DFT results

## K4SiO4 (P42/nmc)
DFT (r2SCAN) results
formation energy from the elements: -2.2 eV per atom

## La2Ac (P6/mmm)
DFT (PBE) results
formation energy from the elements: 0.0 eV per atom

## HfO2: polar orthorhombic HfO2 with 2 Si added, and 2 Hf and 1 O removed, in charge state +2, structure f61e4d
DFT (r2SCAN) results
energy difference ΔE with respect to the starting configuration: -0.85 eV

## AuCu3-type LaPd3
DFT (PBE) results
mean atomic volume: 19 Å3/atom
experiment: volume = 18.98 Å³/atom (diffraction)

## FeB-type YNi (100) (Pnma), spin-unpolarized
DFT (r2SCAN) results
E_vac − E_F: 2.6 eV

## Ag3Pd/Ag(111) surface (T = 150 °C)
PBE results
d-band centre (ε_d): -3.85 eV
lowest swap energy with the first subsurface layer: -0.27 eV
adsorption energy (ΔE_ads) for CO: -1.20 eV
ν(M–CO) of atop CO: 430 1/cm
fractional surface coverage (θ) of CO: 0.25 ML

## Ba2IrGa (P-3m1), (11-20) surface
DFT (r2SCAN) results
E_vac − E_F: 2.4 eV

## WO2I2 (I4/mmm)
rev-vdW-DF2 results
formation energy from the elements: -1.3 eV per atom

## BaSrPt (F-43m)
r2SCAN+rVV10 results
formation energy from the elements: -0.6 eV per atom

## Pd2Pt3Ga (Cm)
DFT (r2SCAN) results
D_calc: 16.09 g cm⁻³
decomposition energy (negative if stable): 16 meV/atom
cohesive energy (E_coh): 5.00 eV per atom
electronic DOS g(E_F): 0.82 per eV per atom

## rock-salt RbH (Fm-3m)
r2SCAN+rVV10 results
net magnetization: 0.0 μ_B/atom

## Rh2IrPd (R-3m)
DFT (r2SCAN) results
mean atomic volume: 14 Å3/atom